First-principles data

Crystal & Symmetry & Case & observed & Method & Remark & Result \\
\hline
CsBeCl3 & C2/m & - & - & r2SCAN & - & atomic volume 28.7 Å³/atom \\
Mn$_{2}$IrCo$_{2}$NiGa$_{2}$ & P$\bar{4}$m2, tetragonal & Pt atom occupying a Ni lattice site (PtNi), 1 in 4 & - & r2SCAN & - & substitutional energy -0.62 eV \\
Ba2LaTaO6 & R-3 & neutral La-on-Ba antisite, 30-atom cell & - & HSE06 & - & calculated widest band gap in the vicinity of the Fermi level 4.829 eV; calculated E$_{LUMO}$ − E$_{HOMO}$ 0.000 eV; largest local spin magnetic moment μ$_{spin}$ 0.190 μ_B \\
MgYNiCu(1 1 0) & F$\bar{4}$3m, cubic & 11.4 Å film & - & r2SCAN & - & workfunction 3.23 eV \\
Sc$_{3}$In$_{5}$ & Cmmm, orthorhombic & neutral In monovacancy (VIn) (site 1 of 3), 32-atom cell & - & HSE12s & - & D(E) averaged from about 0.4 eV below to about 0.4 eV above E$_{F}$ 0.488 states/eV per atom \\
HfZrGe$_{2}$(0 1 0) & Pmc2$_{1}$, orthorhombic & 16.0 Å film & - & r2SCAN & - & D(E) averaged from about 0.2 eV below to about 0.2 eV above E$_{F}$ 0.587 states/eV per atom \\
LaSc$_{2}$NO$_{2}$(11$\bar{2}$0) & P$\bar{3}$m1, trigonal & 8.0 Å film & - & r2SCAN & - & calculated E$_{g}$ 0.00 eV \\
YScAs & P4/nmm & (101) surface, 7.2 Å film & - & r2SCAN & - & D(E) averaged from about 0.2 eV below to about 0.2 eV above E$_{F}$ 0.991 states/eV per atom \\
Sc$_{2}$NbZn(1 1 0) & P4/mmm, tetragonal & 8.7 Å film & - & rVV10 & doubtful: it includes the strain energy of another functional's geometry & surface energy 1.41 J/m^2 \\
Mo$_{2}$Ga$_{2}$C & P6$_{3}$/mmc, hexagonal & Fe atom occupying a Mo lattice site (FeMo), 1 in 16 & - & r2SCAN & - & unit-cell parameter a 3.036 angstrom; unit-cell parameter c 17.96 angstrom; mean dopant–neighbour distance over the 3 closest atoms 2.047 angstrom; change in cell volume per atom -0.551 % \\
ZrTiTe$_{4}$ & C2/m, monoclinic & - & - & r2SCAN+D3(BJ) & - & D(E) averaged from about 0.4 eV below to about 0.4 eV above E$_{F}$ 0.377 states/eV per atom \\
Zr2Ti3Ge4 & P21/c & (100) surface, 13.0 Å film & - & PBEsol & - & workfunction 4.77 eV \\
Ta$_{2}$NbCr$_{5}$N$_{4}$ & P4mm, tetragonal & neutral N monovacancy (VN) (next to 1 Cr, 4 Nb and 1 Ta), 48-atom cell & - & PBEsol & doubtful & mean outward displacement of first-shell atoms from the defect site -0.020 angstrom; max. displacement of host atoms 0.068 angstrom \\
CoPdNi$_{2}$ & Cm, monoclinic & neutral Ni antisite on the Co site (NiCo), 36-atom cell, from the pure elements & - & r2SCAN & - & defect formation enthalpy ΔH$_{f}$ 0.18 eV \\
Ta$_{2}$W$_{2}$SSe$_{7}$ & Pm, monoclinic & - & - & BEEF-vdW & - & D(E) averaged from about 0.4 eV below to about 0.4 eV above E$_{F}$ 0.483 states/eV per atom \\
In5PAs3Sb & Imm2 & - & - & HSEsol & doubtful: the gap is so narrow that the bands may be inverted & electron band mass 0.02 m_e \\
TaRuGe & P-6m2 & (11-20) surface, 10.6 Å film & - & WC & doubtful: it includes the strain energy of another functional's geometry & surface energy 2.52 J/m^2 \\
Rh$_{2}$PrSi$_{2}$ & I4/mmm & (100) face, slab thickness = 4.0 Å & - & PBEsol+U+SOC & - & workfunction 4.12 eV \\
W$_{2}$Si(0 1 0) & Fddd, orthorhombic & 4.2 Å film & - & HISS & doubtful: it includes the strain energy of another functional's geometry & surface energy 2.78 J/m^2 \\
Mo$_{5}$B$_{2}$P & Fmmm, orthorhombic & S atom occupying a P lattice site (SP), 1 in 4 & - & MACE-MPA-0 (machine-learned potential) & - & substitutional energy 1.30 eV \\
In$_{3}$AlAs$_{4}$ & P$\bar{4}$m2, tetragonal & neutral In self-interstitial (In$_\text{i}$), 32-atom cell, from the pure elements & - & vdW-DF3-opt2 & doubtful: it includes the strain energy of another functional's geometry & defect formation enthalpy ΔH$_{f}$ 2.99 eV \\
RuAl$_{6}$Si$_{2}$ & P31m, trigonal & - & - & OFR2 & - & D(E) averaged from about 0.4 eV below to about 0.4 eV above E$_{F}$ 0.301 states/eV per atom \\
FeAu$_{4}$ & - & (101)-cut slab, about 8 Å thick ({551} on the underlying cubic axes), with Cu for the outermost Au & - & r2SCAN & - & net magnetic moment μ 0.64 μ_B/atom \\
Ti3TaRu2 & P4/mmm & (110) surface, 4.3 Å film & - & PBEsol & - & D(E) averaged from about 0.2 eV below to about 0.2 eV above E$_{F}$ 1.077 states/eV per atom \\
Zr$_{3}$RhN(1 1 0) & Cmcm, orthorhombic & 6.2 Å film & - & PBEsol & - & D(E) averaged from about 0.2 eV below to about 0.2 eV above E$_{F}$ 0.547 states/eV per atom \\
Ta$_{2}$Se & P4/nmm, tetragonal & - & a = 3.375, c = 9.832 Å & r2SCAN+D3(BJ) & - & unit-cell parameter a 3.363 angstrom; unit-cell parameter c 9.917 angstrom \\
Hf$_{3}$NbS$_{8}$ & P$\bar{3}$m1, trigonal & Br atom occupying a S lattice site (BrS) (site 3 of 4), 1 in 24 & - & vdW-DF3-opt2 & doubtful: it includes the strain energy of another functional's geometry & substitutional energy 0.20 eV \\
NiBi2F8 & - & Sn substituting for Bi in a sheet, 1 in 6 & - & HISS & not the ground state; doubtful & calculated widest band gap in the vicinity of the Fermi level 2.506 eV \\
Ba$_{3}$Nb$_{4}$O$_{12}$ & Im$\bar{3}$m, cubic & neutral O monovacancy (VO), 38-atom cell, from the pure elements & - & r2SCAN & - & defect formation enthalpy ΔH$_{f}$ 6.68 eV \\
HfCu$_{2}$Si$_{2}$(1 0 0) & I4/mmm, tetragonal & 5.5 Å film & - & PBEsol & doubtful & D(E) averaged from about 0.2 eV below to about 0.2 eV above E$_{F}$ 0.298 states/eV per atom \\
K$_{2}$MnHgCl$_{6}$ & P$\bar{1}$, triclinic & - & - & TASK & not the ground state & largest local spin magnetic moment μ$_{spin}$ 4.603 μ_B \\
GaSe & - & S atom occupying a Se lattice site (SSe) (site 1 of 3) in a sheet, 1 in 18 & - & HSE06 & - & substitutional energy -0.05 eV \\